DFT results

| compound | symmetry | system | observed | method | remark | result |
|---|---|---|---|---|---|---|
| NaCl-type YTe | - | - | volume 28.30 Å³/atom (diffraction) | HSE | - | cell volume per atom 28.9 Å^3/atom |
| CsZnI3 | #12 | - | - | GGA-PBEsol | - | cell volume per atom 42.4 Å^3/atom |
| Mg3Ga | #63 | - | - | GGA-PBEsol | - | cell volume per atom 20.4 Å^3/atom |
| Mg3VRh4 | P4/mmm | (110) surface, 10.8 Å film | - | HSE | - | magnetization M 0.09 Bohr magnetons per atom |
| Sc3Pd2Zn7 | #12 | substitutional Cd on the Pd site (Cd_Pd), 1-in-6 replacement | - | PET-OMat-S (machine-learned potential) | - | substitution energy 0.99 eV |
| Ti2VCN2 (110) | #139 | 8.3 Å thick | - | HSE | - | DOS near EF (about ±0.2 eV) 0.328 states/eV per atom |
| pyrochlore La2Sn2O7 | - | substitutional Cd on the Sn site (Cd_Sn), 1-in-8 replacement | - | r2SCAN+rVV10 | - | total magnetization of the cell 2 μB; maximum local spin moment 0.252 μB |
| KBr3 (001) | #2 | 7.0 Å thick | - | GGA-PBEsol | - | mean distance to the closest neighbouring atom 2.726 Å; distance between the top and bottom atomic planes of the slab 5.310 Å; minimum nearest-neighbour distance 2.537 Å |
| 1T-VS2 | P-3m1 | Ag substituting for V, 1 in 9 | - | rVV10 | - | DOS near EF (about ±0.4 eV) 0.690 states/eV per atom; spin polarization ratio near the Fermi energy 28.01 %; total magnetization of the cell 5.931 μB; maximum local spin moment 0.909 μB |
| Ga2AlAs3 (010) | #9 | 10.4 Å thick | - | r2SCAN+D3(BJ)+SOC | doubtful: it includes the strain energy of another functional's geometry | surface energy σ 0.80 J/m2 |
| Mg9Si5 | #176 | substitutional Ni on the Mg site (Ni_Mg) (11-fold site), 1-in-18 replacement | - | LAK | - | DOS near EF (about ±0.4 eV) 0.231 states/eV per atom |
| ScHfIrPd (110) | #216 | 6.9 Å thick | - | HISS+SOC | doubtful: it includes the strain energy of another functional's geometry | surface energy σ 1.66 J/m2 |
| hcp Li | #194 | - | volume 21.34 Å³/atom (78 K, diffraction) | r²SCAN | - | cell volume per atom 21.0 Å^3/atom |
| Mg2Rh (110) | #63 | 12.4 Å thick | - | HSE | - | calculated electronic band gap 0.00 eV |
| ScCuOS | #129 | - | - | MACE-MPA-0+D3(BJ) (machine-learned potential) | without LO-TO splitting | highest Γ-point phonon frequency 554 cm-1 |
| Cd2HgZn3S6 | #156 | substitutional Sb on the S site (Sb_S) (next to 1 Hg and 3 Zn), 1-in-18 replacement | - | r2SCAN+D3(BJ)-ATM | doubtful: the moment doesn't fit the electron count, so bands are partly filled on this k-mesh | total magnetization of the cell 0.556 μB; maximum local spin moment 0.141 μB |
| Hf3Ti2In3 | #193 | - | - | r²SCAN | - | cell volume per atom 20.7 Å^3/atom |
| NbAu2 | I4/mmm | Hf substituting for Nb, 1 in 9 | - | GGA-PBEsol | - | DOS near EF (about ±0.4 eV) 0.639 states/eV per atom |
| Ba2HgAsSb | #11 | - | - | PET-OMat-S (machine-learned potential) | - | formation energy -0.83 eV/atom |
| Sr2AgGa (010) | #38 | 6.8 Å thick | - | BLYP | doubtful: it includes the strain energy of another functional's geometry | surface energy σ 0.59 J/m2 |
| Cs2MgFeC6N6 | #225 | neutral C-site vacancy (V_C), 32-atom supercell, referenced to the pure elements | - | PET-OMat-S (machine-learned potential) | - | energy of formation 3.35 eV |
| Ti2IrRhNi2Al2 | #115 | neutral Ti on the Al site (Ti_Al), 32-atom supercell, referenced to the pure elements | - | r2SCAN+rVV10 | - | energy of formation 0.95 eV |
| Zr6C3N | #5 | - | - | HSE | - | calculated electronic band gap 0.00 eV |
| TiMnO4 | P2/c | (001) surface, 4.9 Å film | - | r²SCAN | not the ground state | maximum local spin moment 2.523 μB |